## AgPdAl3 (P3m1)
optB88-vdW results
remark: doubtful: it includes the strain energy of another functional's geometry
ΔH$_{mix}$ relative to Ag$_2$Al$_3$ (P-3m1) and Pd$_2$Al$_3$ (P-3m1): -31.67 meV atom⁻¹

## Cs$_2$RhF$_6$ (P-3m1, #164)
DFT (r2SCAN) results
net magnetic moment μ: 0.11 Bohr magnetons per atom

## PbO (P2$_1$2$_1$2$_1$, #19), (010) slab, 8.2-Å-thick slab
hybrid DFT (HSE06) results
calculated VBM–CBM gap: 3.06 eV
expt.: bulk PbO (tetragonal alpha-PbO (litharge), P4/nmm): band gap = 1.8 eV (single crystal, reflectivity)

## SrRh$_2$Bi$_2$ (P2$_1$/m, #11)
DFT (r2SCAN) results
shortest nearest-neighbor distance: 2.690 Å

## CsRbTeF6 (P3), neutral Li interstitial, 27-atom cell
DFT (PBEsol) results
total spin moment m$_s$ of the cell: 1 μB
maximum local spin moment: 0.193 μB

## FeCo$_3$Ni$_3$ (I4mm, #107)
DFT (PBEsol) results
DOS within ~0.4 eV of E$_F$: 1.097 states/eV per atom
spin polarisation of the electronic states near the Fermi level: -50.11 %
maximum local spin moment: 2.494 μB

## L12 TaCo$_3$ (Pm-3m, #221), zirconium dopant on a cobalt site, 1 out of 24
DFT (r2SCAN) results
a-axis length: 3.641 Å
avg. dopant–NN distance (12 neighbors): 2.670 Å
relative variation of the volume per atom: 3.388 %

## SrRuIrO$_6$ (P312, #149), neutral hydrogen interstitial defect, 27-atom simulation cell, with respect to the elemental phases
DFT (PBEsol) results
energy of formation: -0.78 eV

## AgZn$_2$AlSe$_4$ (I-42m, #121), (100) slab, 5.8-Å-thick slab
vdW-DF-cx results
EA: 4.12 eV

## YAu2Al3 (P6/mmm)
r2SCAN+SOC results
DOS within ~0.4 eV of E$_F$: 0.264 states/eV per atom

## CaRh$_6$Ge$_3$Sb (P-6m2, #187), neutral boron interstitial defect, 33-atom simulation cell
mBEEF results
DOS within ~0.4 eV of E$_F$: 0.374 states/eV per atom

## Cd5S3SeTe (Imm2), (010) surface, 6.4 Å film
DFT (PBEsol) results
surface energy per unit area: 0.38 J m⁻²

## WMo8 (I4/mmm), neutral W-on-Mo antisite (next to 6 Mo and 2 W), 27-atom cell
DFT (r2SCAN) results
average displacement of first-nearest-neighbor atoms away from the defect site: 0.001 Å
largest host-atom relaxation distance: 0.002 Å

## TaNb$_2$Mo$_5$ (I4/mmm, #139)
DFT (PBEsol) results
bulk modulus K: 247 GPa

## AuAg$_5$In$_2$ (Pbam, #55), copper dopant on a silver site (site 3 of 3), 1 out of 20
DFT (r2SCAN) results
DOS within ~0.4 eV of E$_F$: 0.276 states/eV per atom

## ScIr$_2$Ga$_4$ (R-3m, #166)
rev-vdW-DF2 results
DOS within ~0.4 eV of E$_F$: 0.465 states/eV per atom

## Y$_2$Cu$_2$Te (P-6m2, #187)
hybrid DFT (HSE06) results
DOS within ~0.4 eV of E$_F$: 0.525 states/eV per atom

## Hf$_2$Ni$_4$ZnAl (P-3m1, #164), (11-20) slab, 10.1-Å-thick slab
DFT (PBEsol) results
DOS within ~0.2 eV of E$_F$: 0.669 states/eV per atom

## La4SbSe2S (Imma), neutral Sb vacancy, 32-atom cell, from the pure elements
DFT (PBEsol) results
energy of formation: 3.05 eV

## TiTa6Nb2 (P-3m1), (11-20) surface, 4.6 Å film
hybrid DFT (HSE06) results
DOS within ~0.2 eV of E$_F$: 1.108 states/eV per atom

## Sc2PdSi2, (100) film, about 13 Å thick (on the ordered crystal's own axes)
rev-vdW-DF2 results
work function Φ: 3.76 eV

## VNi$_2$Si$_3$ (R3m, #160), neutral nickel vacancy (next to 5 Si and 3 V), 24-atom simulation cell, with respect to the elemental phases
rev-vdW-DF2 results
remark: doubtful: it includes the strain energy of another functional's geometry
energy of formation: 1.36 eV

## RhPdCuIn (F-43m, #216), neutral indium vacancy, 32-atom simulation cell
DFT (r2SCAN) results
DOS within ~0.4 eV of E$_F$: 0.671 states/eV per atom

## Cd$_2$Zn$_4$S$_3$Se$_3$ (P3m1, #156), neutral zinc vacancy (site 4 of 4), 48-atom simulation cell
DFT (r2SCAN) results
remark: doubtful
total spin moment m$_s$ of the cell: 0.216 μB
maximum local spin moment: 0.028 μB